{"formula": "CrNi3", "sg": "P-6m2", "xc": "MEAM (force field)", "remark": "without LO-TO splitting", "ω_max(Γ) [cm^-1]": 281}
{"formula": "γ-CuBr", "sg": "F-43m", "xc": "PBEsol", "K_0 [GPa]": 55, "experiment": "bulk modulus 36.6 GPa (powder, high-pressure neutron diffraction)"}